First-principles data

Task: estimate the DFT (PBEsol) result for In2CO [No. 187].
Answer: density of states within about 0.2 eV of the Fermi energy 0.128 states/eV per atom

Q: What does MS2 give for rutile niobium(IV) oxide [No. 136]?
A: The density of states within about 0.2 eV of the Fermi energy is 0.472 states/eV per atom.

Task: estimate the SevenNet-l3i5 (machine-learned potential) result for CaCH2O3Cl [No. 12] (+2% biaxial strain in (001), no Poisson relaxation).
Answer: E_strain 3.967 meV atom⁻¹ and average in-plane normal stress (+ tensile, − compressive) 2.452 GPa

Q: What does PET-OMat-S (machine-learned potential) give for TiNbCo4 [F-43m]?
A: The cell volume per atom is 12.4 Å3/atom.

Task: estimate the DFT (LDA) result for Zr2Cd [No. 139] (remark: doubtful: it includes the strain energy of another functional's geometry).
Answer: formation energy -0.16 eV per atom

Q: What does PET-MAD-S 1.6 (machine-learned potential) give for In2Ga3Sb5 [Imm2] (-1.2% uniaxial strain along [100])?
A: The E_strain is 0.875 meV atom⁻¹ and the uniaxial stress (tension positive) is -0.766 GPa.

Q: What does DFT (PBE) give for MoTaN2 [P4/mmm] (remark: without LO-TO splitting)?
A: The top zone-centre optical mode is 481 cm-1.

Task: estimate the DFT (r2SCAN) result for Mo6CoIr [No. 200].
Answer: net magnetization 0.36 μB/atom

Task: estimate the DFT (PBE) result for LiAu2 [No. 164] (+3.6% (0001) biaxial strain).
Answer: cell volume per atom 17.2 Å3/atom

Q: What does MACE-MPA-0 (machine-learned potential) give for ScNb3Al12 [No. 99]?
A: The GH is 72.10 GPa, the modulus of elasticity (Hill average) is 181.7 GPa, the elastic modulus C11 is 197.9 GPa, the elastic modulus C12 is 112.4 GPa, the elastic modulus C13 is 82.08 GPa and the elastic modulus C33 is 190.8 GPa.

Task: estimate the PET-OMat-S (machine-learned potential) result for CaCu5-type LaNi5 [P6/mmm] (-1.6% biaxial strain in the (0001) plane).
Answer: E_strain 5.515 meV atom⁻¹ and average in-plane normal stress (+ tensile, − compressive) -3.998 GPa

Task: estimate the PET-MAD-S 1.6 (machine-learned potential) result for beta-tritin tetranitride (+2% (0001) biaxial strain).
Answer: E_strain 9.103 meV atom⁻¹ and average in-plane normal stress (+ tensile, − compressive) 4.333 GPa

Task: estimate the MACE-MPA-0 (machine-learned potential) result for SnSi3O8 [No. 42] (remark: without LO-TO splitting).
Answer: top zone-centre optical mode 1154 cm-1

As measured, unstrained GeTe (R3m) has an optical gap of 0.8 eV (crystalline, approximate absorption edge, probably Burstein-shifted above the true gap).
Task: estimate the GW (G0W0@PBE) result for α-germanium(II) telluride [No. 160] (-1.6% (0001) biaxial strain).
Answer: calculated energy gap 0.22 eV

Q: What does DFT (PBE) give for Zr3TiN4 [No. 123] (+0.75% (001) biaxial strain) (remark: without LO-TO splitting)?
A: The top zone-centre optical mode is 605 cm-1.

Experimentally, unstrained BeO (P42/mnm) has a volume of 6.97 Å³/atom (diffraction).
Task: estimate the Tersoff (force field) result for BeO [P42/mnm] (+1% biaxial strain in the (001) plane).
Answer: cell volume per atom 8.1 Å3/atom

Task: estimate the DFT (r2SCAN) result for WSi3O8 [No. 65].
Answer: cell volume per atom 8.7 Å3/atom

Q: What does PBE+D3(BJ) give for α-caesium tin bromide (+2% axial strain in the [110] direction) (remark: without LO-TO splitting)?
A: The top zone-centre optical mode is 52 cm-1.

Task: estimate the DFT (r2SCAN) result for LuBa2Cu3O6 [No. 123] (-2.4% (001) biaxial strain) (remark: doubtful: the average over energy may be far from the value at the Fermi level itself, and can even change the other way).
Answer: density of states within about 0.4 eV of the Fermi energy 0.221 states/eV per atom

Experiment gives unstrained NiSi (Pnma) a volume of 12.09 Å³/atom (diffraction).
Q: What does DFT (LDA) give for MnP-type nickel monosilicide [No. 62] (-1.2% (001) biaxial strain)?
A: The cell volume per atom is 11.4 Å3/atom.

When YRu2 (P63/mmc) is measured, the band gap is 0 eV (C14, a metal, no gap).
Task: estimate the AM05 result for hexagonal Laves phase YRu2.
Answer: calculated energy gap 0.00 eV

Q: What does DFT (PBEsol) give for Ta2NbSi6 [No. 21] (+3% (001) biaxial strain)?
A: The density of states within about 0.2 eV of the Fermi energy is 0.351 states/eV per atom, the E_strain is 31.83 meV atom⁻¹ and the average in-plane normal stress (+ tensile, − compressive) is 11.26 GPa.

Q: What does DFT (LDA) give for tetraindium tritelluride (In4Te3) [No. 166]?
A: The density of states within about 0.2 eV of the Fermi energy is 0.473 states/eV per atom.

Task: estimate the DFT (LDA) result for La2RuMnO6 [No. 225].
Answer: ρ_calc 7.810 g/cc, average nearest-neighbor distance ⟨dNN⟩ 2.043 Å, unit-cell parameter a 7.666 Å and average distance from the Ru site to its 6 nearest neighbors 1.971 Å

Q: What does PBE+D3(BJ) give for TiSn2Se6 [No. 164]?
A: The cell volume per atom is 23.9 Å3/atom.

Task: estimate the DFT (PBE) result for Ru2Ni [No. 164].
Answer: resistivity–mean free path product in the basal plane 3.971 10⁻¹⁶ Ω m², ρ0λ along c 5.863 10⁻¹⁶ Ω m², νH 0.281, polycrystalline longitudinal sound velocity 6.249 km s⁻¹, transverse wave speed cT in a polycrystalline solid 3.447 km s⁻¹ and ΘD (elastic) 485.8 K

Measurements on unstrained LiFeS2O8 (P21/c) find an ordered moment of 4.33 μB (for Fe, 1.85 K, neutron powder diffraction).
Q: What does DFT (PBEsol) give for LiFeS2O8 [No. 12] (+1.5% biaxial strain in (100), no Poisson relaxation)?
A: The maximum spin magnetic moment on a single atom is 3.780 Bohr magnetons, the E_strain is 1.655 meV atom⁻¹ and the average in-plane normal stress (+ tensile, − compressive) is 1.608 GPa.

Task: estimate the DFT (r2SCAN) result for HfTiTaN3 [No. 164] (P-3m1-type order, 0% pairs of dissimilar atoms).
Answer: density of states within about 0.4 eV of the Fermi energy 0.380 states/eV per atom and ΔE vs. P3m1 order 17.80 meV atom⁻¹

Q: What does rev-vdW-DF2 give for PbGeAs2 [No. 160]?
A: The formation energy is 0.14 eV per atom.

Experimentally, TiFeO3 (R-3) has a volume of 10.53 Å³/atom (diffraction).
Q: What does SevenNet-0 (machine-learned potential) give for TiFeO3 [No. 161]?
A: The cell volume per atom is 10.9 Å3/atom.

Q: What does SevenNet-0 (machine-learned potential) give for ScNbFe4 [No. 216] (remark: without LO-TO splitting)?
A: The top zone-centre optical mode is 329 cm-1.

Task: estimate the DFT (PBEsol) result for CdZnSeO [I212121].
Answer: GH 18.29 GPa, modulus of elasticity (Hill average) 51.10 GPa, νH 0.397, polycrystalline longitudinal sound velocity 4.231 km s⁻¹, transverse wave speed cT in a polycrystalline solid 1.749 km s⁻¹ and ΘD (elastic) 221.1 K